Simulation summary

When CdHgC$_4$N$_4$S$_4$ [I-4] is calculated with DD-RSH-CAM, the calculated largest eigenvalue gap in the neighborhood of the Fermi level is 5.214 eV and the calculated E$_{LUMO}$ − E$_{HOMO}$ is 5.214 eV. When it is measured, the band gap is 3.27 eV.

When the (100) surface of HfTi2N2 [Immm] (4.6 Å film) is calculated with HSE06, the calculated band gap is 0.00 eV.